Ta2Ag [P-3m1] / DFT (PBE) / cell volume per atom: 18.3 A^3/atom
tetragonal Mg₃O₄Zn [P4/mmm, No. 123] / revPBE+U+D3(BJ)-ATM / cell volume per atom: 9.5 A^3/atom
trigonal Rh₃Si₂ [P-3m1, No. 164], under biaxial strain of +1.5% in the (10-10) plane / MACE-MPA-0 (machine-learned potential) / cell volume per atom: 14.3 A^3/atom
hexagonal AsNi₂Sb [P-6m2, No. 187], uniaxial [11-20] strain of +1.5% / MACE-MPA-0 (machine-learned potential) / cell volume per atom: 16.2 A^3/atom
trigonal C₄Si₃W [P3m1, No. 156] / PET-OMAD-S (machine-learned potential) / cell volume per atom: 10.9 A^3/atom
trigonal Ge₅Si₃ [P3m1, No. 156], uniaxial [11-20] strain of +1% / PET-OMAD-S (machine-learned potential) / cell volume per atom: 21.7 A^3/atom
bcc indium / PET-OMAD-S (machine-learned potential) / cell volume per atom: 25.8 A^3/atom [expt.: In (I4/mmm): volume = 26.14 Å³/atom (diffraction)]
Ba2SrZr3O9 [Pmm2] / DFT (PBEsol) / cell volume per atom: 14.5 A^3/atom